How well do first-principles methods describe η-carbide-type Ti4Cu2O?

Lattice constant a: calculated: r²SCAN 11.39 Å; GGA-PBEsol 11.3 Å | expt.: 11.47 Å (E9_3); 11.435 Å (X-ray and neutron powder diffraction); 11.49 Å (Fe3W3C type, X-ray diffraction)
Volume: calculated: r²SCAN 13.19 Å³/atom | expt.: 13.35 Å³/atom (diffraction)